| crystal | symmetry | case | experimental value | theory | remark | result |
|---|---|---|---|---|---|---|
| Ta$_{2}$F | Fmmm | - | - | DFT (PBEsol) | - | volume 15.7 Å³ per atom |
| Al$_{2}$ScLaO$_{6}$ | Imm2 | - | - | DFT (PBEsol) | - | mean electron mass 1.55 electron masses |
| PdPt$_{2}$Fe$_{6}$Mn | P4mm | +1% [001] uniaxial strain | - | SevenNet-l3i5 (machine-learned potential) | doubtful: it relaxed to a cell whose proportions differ from the given one's by over 8% | energy relative to the unstrained cell 0.280 meV/atom; uniaxial stress, positive in tension 0.623 GPa |
| β-quartz SiO$_{2}$ | - | - | SiO2 (P42/mnm): optical gap 8.75 eV (single crystal, 290 K, optical absorption threshold) | r2SCAN+rVV10 | - | theoretical smallest direct gap 6.284 eV |
| K$_{5}$Cl$_{3}$Br$_{2}$ | Immm | - | - | DFT (PBEsol) | - | volume 32.4 Å³ per atom |
| C54 TiGe$_{2}$ | Fddd | - | - | DFT (r2SCAN) | - | density of states within about 0.2 eV of the Fermi level 0.335 states/eV per atom |
| ZrHfO$_{4}$ | P4/mmm | - | - | DFT (PBE) | - | energy of formation -3.37 eV per atom |
| CrWO$_{4}$ | P-42$_{1}$m | - | - | DFT (PBEsol) | - | net moment 0.00 μB per atom |
| AlGaInSb$_{3}$ | P3m1 | - | - | DFT (PBEsol) | - | energy of formation -0.08 eV per atom |
| Nb$_{2}$Ba$_{4}$O$_{9}$ | P-3m1 | - | - | RPBE | doubtful: it includes the strain energy of another functional's geometry | energy of formation -2.66 eV per atom |
| AlBaSiH | P3m1 | - | - | DFT (PBE) | - | volume 21.1 Å³ per atom |
| KHF$_{2}$ | I4/mcm | (110) biaxial strain, ε = +2.4% | - | GW (G₀W₀@PBE) | - | theoretical smallest direct gap 11.33 eV |
| Al$_{2}$GaB$_{3}$N$_{6}$ | P-6m2 | - | - | rVV10 | - | volume 12.8 Å³ per atom |
| MoSSe | P-6m2 | -2% biaxial strain in the (0001) plane | - | PBE+D3(BJ) | - | lattice constant a 3.146 Å; lattice constant c 12.49 Å; density 6.419 g/cm³; mean distance to the nearest neighbour 2.452 Å; shortest distance from Mo to its first shell of neighbours 2.399 Å; longest distance from Mo to its first shell of neighbours 2.505 Å |
| HfZr2GeO8 | Cm | - | - | DFT (r2SCAN) | - | mean distance from the Ge site to its 6 nearest neighbours 1.938 Å |
| NbTiCN | P4/mmm | - | - | PET-MAD-S 1.6 (machine-learned potential) | - | lowest optical phonon at the zone centre (negative if imaginary) 184.0 cm⁻¹ |